Simulation summary

MgGeO3 (space group R32) (-2.4% biaxial strain in the (0001) plane) was studied in HSE06, where its calculated band gap E_g equals 5.11 eV. In the lab, unstrained MgGeO3 (Pbca) shows an optical gap of 5.68 eV (polycrystal, 295 K, diffuse reflectance).

Within PBE, Ta4NbTiC4 (space group C2/m) is found to have a calculated band gap E_g of 0.00 eV.

TaNb2P3 (space group Cm) (under uniaxial strain of -4.5% in the [010] direction) was studied in MS2, where its calculated band gap E_g equals 0.00 eV.

Within HSE06, a 2D slab of VS2 (+1% in-plane biaxial strain) is found to have a calculated band gap E_g of 0.83 eV.

TiSiO4 (space group P2) was studied in PBE, where its calculated band gap E_g equals 3.85 eV.

Within HSE06@PBE, In2GaAlO6 (space group R3) (at p = 2 GPa) is found to have a calculated band gap E_g of 3.84 eV.

Within RPBE, Bi2O2Se (space group I4/mmm) is found to have a calculated band gap E_g of 0.40 eV.

CoNi3GeSi3 (space group Pm) (biaxially strained by +3% in the (010) plane, cell otherwise fixed) was studied in r²SCAN, where its calculated band gap E_g equals 0.00 eV.

Within HSE06, LaB3O6 (space group C2) is found to have a calculated band gap E_g of 6.75 eV.

NbTiV2Si4 (space group Pmmm) (ε_biax = -2% in the (010) plane) was studied in PBEsol, where its calculated band gap E_g equals 0.00 eV.

Ag3AuCu2Sn2 (space group Pm) (biaxially strained by +3% in the (010) plane, cell otherwise fixed) was studied in PW91, where its calculated band gap E_g equals 0.00 eV.

BaZrAl4Ge4 (space group P2/m) (ε_biax = -1% in the (001) plane) was studied in PBEsol, where its calculated band gap E_g equals 0.00 eV.

AgCuAl3 (space group R3m) was studied in LDA, where its calculated band gap E_g equals 0.00 eV.

Within LDA, Ga4NSb3 (space group Amm2) is found to have a calculated band gap E_g of 0.00 eV.

Ca2BiTaO6 (space group I4/m) was studied in HSE06@PBE, where its calculated band gap E_g equals 3.74 eV.

Zr3W2Si3 (space group P63/mcm) (+1.8% shear strain between [11-20] and [1-100]) was studied in PBEsol, where its calculated band gap E_g equals 0.00 eV.